Calculated properties

Formula	Symmetry	Case	experiment	Theory	Remark	Result
LiNaNb<sub>2</sub>O<sub>6</sub>	No. 146	-	-	PBEsol	-	unit cell dimension a 5.335 angstrom; lattice parameter c 13.80 angstrom; density 4.565 g/cm^3; average nearest-neighbor distance ⟨d<sub>NN</sub>⟩ 1.957 angstrom; distance from sodium to the closest atom in its first coordination shell 2.294 angstrom; longest Na–neighbour distance in the first coordination sphere 2.506 angstrom
ordered ZrS<sub>1.25</sub>Se<sub>0.75</sub>	No. 6	-	-	r2SCAN	-	theoretical direct gap E<sub>g</sub>,dir 0.743 eV
CoCuRu	No. 156	-	-	MACE-MPA-0 (machine-learned potential)	-	cell volume per atom 12 Å³/atom
CuNSr	No. 194	-	-	vdW-DF2	-	elastic constant C<sub>44</sub> 36.89 GPa; Poisson's ratio from the Hill-averaged bulk and shear moduli 0.328; v<sub>L</sub> (polycrystal) 4.578 km s⁻¹; isotropic aggregate V<sub>S</sub> 2.317 km s⁻¹; elastic-constant Debye temperature T<sub>D</sub> 301.8 K
Br<sub>4</sub>InNa	No. 156	-	-	PBE+D3(BJ)	-	ΔE<sub>f</sub> -1.0 eV atom⁻¹
OSn	-	2D sheet, uniaxial Δa/a<sub>0</sub> = +3% at fixed transverse dimensions, with a the shortest lattice vector	-	r2SCAN	doubtful	hole eff. mass (directional harmonic avg.) 4.936 m_0; strain energy per atom 3.604 meV atom⁻¹
GeN<sub>2</sub>OSi	No. 9	under biaxial strain of +0.5% in the (100) plane	-	PBE0@PBE	-	theoretical direct gap E<sub>g</sub>,dir 5.894 eV
SSbSe	No. 12	-	-	LAK	-	theoretical electronic band gap 1.1 eV
GeNiTi	No. 62	+2.4% biaxial strain parallel to (010), zero out-of-plane strain	-	PBEsol	-	average nearest-neighbor distance ⟨d<sub>NN</sub>⟩ 2.458 angstrom; distance from nickel to the closest atom in its first coordination shell 2.374 angstrom; longest Ni–neighbour distance in the first coordination sphere 3.047 angstrom
HfO<sub>6</sub>Pb<sub>2</sub>Zr	No. 160	-	-	RPBE	doubtful	hole eff. mass (directional harmonic avg.) 0.965 m_0
Ge<sub>2</sub>HfO<sub>6</sub>Zr	No. 99	-	-	r2SCAN	-	density 6.149 g/cm^3; average nearest-neighbor distance ⟨d<sub>NN</sub>⟩ 2.044 angstrom; unit cell dimension a 5.683 angstrom; lattice parameter c 4.273 angstrom; average distance from the Ge site to its 4 nearest neighbors 2.293 angstrom
zinc-blende GaAs	F-43m	-1.5% biaxial strain in the (110) plane	unstrained GaAs (F-43m): volume = 22.59 Å³/atom (diffraction)	LDA	-	cell volume per atom 22 Å³/atom
GeMg<sub>2</sub>O<sub>6</sub>Ti	No. 146	-	-	rigid-ion Morse (force field)	-	shear modulus (VRH average) 84.61 GPa; Hill Young's modulus E<sub>H</sub> 218.7 GPa; elastic constant C<sub>11</sub> 349.7 GPa; elastic constant C<sub>12</sub> 136.4 GPa; elastic constant C<sub>13</sub> 85.56 GPa; elastic constant C<sub>33</sub> 284.1 GPa
ordered Zr<sub>0.5</sub>Ti<sub>0.5</sub>Se<sub>2</sub>	No. 115	-	-	PBE	-	ΔE<sub>f</sub> -0.9 eV atom⁻¹
Ca3La3CdPb	R-3m	-	-	r2SCAN	-	cell volume per atom 33 Å³/atom
ordered Mg<sub>0.5</sub>Zn<sub>0.5</sub>O	No. 123	uniaxially strained by -2.4% along [110], zero transverse strain	-	rigid-ion Morse (force field)	-	strain energy per atom 5.816 meV atom⁻¹; longitudinal stress in uniaxial tension (+) or compression (−) -8.839 GPa